Calculated properties

- Cd5Ag in #187: r2SCAN resistivity at 300 K 7 μΩ cm
- TiAl3Co4 in #229: PBEsol volume 12 Å³/atom
- MoSSe in #8, under biaxial strain of +1.5% in the (100) plane: HISS+SOC calculated band gap 1.1 eV [experiment: MoSSe (P3m1): band gap = 1.96 eV (film, 1 layer, 13 K, scanning tunnelling spectroscopy)]
- Zr3N4 in Pnma: PET-MAD-S 1.6+D3(BJ) (machine-learned potential) (remark: without LO-TO splitting) highest zone-center phonon 774 cm-1
- KAg3TiSe4 in #215: DD-r2SCANH calculated band gap 2.7 eV
- TaNbAg in P4/nmm: r2SCAN density 11.95 g/cm³, mean distance to the nearest neighbour 2.827 Å, lattice constant a 3.342 Å, lattice constant c 9.493 Å, mean distance from the Ag site to its 14 nearest neighbours 3.023 Å
- Cu2ZrCl6 in R3: HSE06+D3(BJ) volume 23 Å³/atom
- LuCu4In in #216: LDA volume 14 Å³/atom
- LaRu2Al2 in I4/mmm: r2SCAN density 6.852 g/cm³, mean distance to the nearest neighbour 2.610 Å, lattice constant a 4.509 Å, lattice constant c 9.418 Å, mean distance from the Al site to its 5 nearest neighbours 2.518 Å
- Nb5Ni in #65, P = 10 GPa: PET-MAD-S 1.6 (machine-learned potential) volume 16 Å³/atom [experiment: Nb5Ni (Fd-3m) at ambient pressure: volume = 16.44 Å³/atom (diffraction)]
- CaMnTe2O8 in #12: PBEsol bulk modulus 67 GPa
- LaPdMnGe2 in #119, under biaxial strain of -1% in the (110) plane: r2SCAN+rVV10 magnetic moment 0.8 μB/atom